Calculated properties

formula	space group	system	measured	method	result
orthorhombic Sr2PtPd3Si4	C222	-	-	r2SCAN meta-GGA	cell length a 6.044 angstrom; b lattice parameter 6.060 angstrom; c 10.10 angstrom
tetragonal RuPt12Pd3	P4/mmm	-	-	r2SCAN meta-GGA	cell length a 3.915 angstrom; c 15.73 angstrom
orthorhombic Ta6NbMo	Cmmm	Cr atom occupying a Mo lattice site, 1-in-4 replacement	-	r2SCAN meta-GGA	cell length a 6.593 angstrom; b lattice parameter 9.278 angstrom; c 4.603 angstrom; average distance from the dopant site to its 8 nearest neighbors 2.786 angstrom; change in average atomic volume -0.646 %
hexagonal NbMoSe2Te2	P-6m2	Fe atom occupying a Nb lattice site, 1-in-4 replacement	-	r2SCAN+rVV10	cell length a 3.473 angstrom; c 13.49 angstrom
hexagonal CoNiCu2	P-6m2	Zn atom occupying a Co lattice site, x_Zn = 12.5%	-	r2SCAN meta-GGA	cell length a 2.481 angstrom; c 16.70 angstrom; average distance from the dopant site to its 12 nearest neighbors 2.525 angstrom; change in average atomic volume 0.466 %
K4H3Cl	Cmmm	S substituting for Cl, 1 in 8	-	HSE06 hybrid DFT	cell length a 8.393 angstrom; b lattice parameter 11.84 angstrom; c 4.153 angstrom; average distance from the dopant site to its 6 nearest neighbors 3.110 angstrom; change in average atomic volume 0.357 %
Mg2Sc3Ni2	-	thin film exposing the (110) face, film thickness ~11 Å, plane indexed on the ordered lattice	-	DFT (PBEsol)	cell length a 3.373 angstrom; b lattice parameter 10.93 angstrom; average nearest-neighbour interatomic distance 2.619 angstrom; distance between the outermost atomic planes 10.18 angstrom
pyrope (Mg3Al2Si3O12)	-	-	a = 11.459 Å (298 K, X-ray powder diffraction at 25 °C)	r2SCAN meta-GGA	cell length a 11.45 angstrom
cubic Ir7Ni	Fm-3m	Zn atom occupying a Ni lattice site, 1-in-4 replacement	-	DFT (PBEsol)	cell length a 7.613 angstrom; average distance from the dopant site to its 12 nearest neighbors 2.717 angstrom; change in average atomic volume 0.449 %
triclinic RhSi3As2	P1	Ni atom occupying a Rh lattice site (site 1 of 2), 1-in-6 replacement	-	r2SCAN meta-GGA	cell length a 5.200 angstrom; b lattice parameter 5.674 angstrom; c 7.796 angstrom; average distance from the dopant site to its 6 nearest neighbors 2.394 angstrom; change in average atomic volume -0.498 %
tetragonal Sr2CaAg2	P4/mbm	La atom occupying a Sr lattice site, 1-in-12 replacement	-	DFT (PBEsol)	cell length a 8.289 angstrom; c 4.518 angstrom; average distance from the dopant site to its 6 nearest neighbors 3.249 angstrom; change in average atomic volume -0.647 %
monoclinic Ag7Cu2	C2/m	-	-	r2SCAN meta-GGA	cell length a 4.101 angstrom; b lattice parameter 4.101 angstrom; c 17.26 angstrom
monoclinic ErAgW2O8	C2/m	-	a = 9.86, b = 10.67, c = 7.2 Å (diffraction, on the paper's own axes)	DFT (PBEsol)	cell length a 9.813 angstrom; b lattice parameter 10.69 angstrom; c 7.141 angstrom; conventional unit cell angle β 127.3 deg
tetragonal La2Sb	P4/nmm	-	La2Sb (I4/mmm): density = 6.87 g/cm³ (298 K, X-ray density)	r2SCAN meta-GGA	cell length a 4.684 angstrom; c 9.158 angstrom; crystallographic density D_x 6.603 g/cm3; average nearest-neighbour interatomic distance 3.321 angstrom; separation of the closest pair of atoms 3.312 angstrom
W2RuNi	I4/mmm	-	-	r2SCAN meta-GGA	cell length a 3.821 angstrom; c 7.621 angstrom; crystallographic density D_x 15.74 g/cm3; average nearest-neighbour interatomic distance 2.698 angstrom; separation of the closest pair of atoms 2.698 angstrom
tetragonal CrIrPt2	P4/mmm	-	-	DFT (PBEsol)	cell length a 3.815 angstrom; c 3.862 angstrom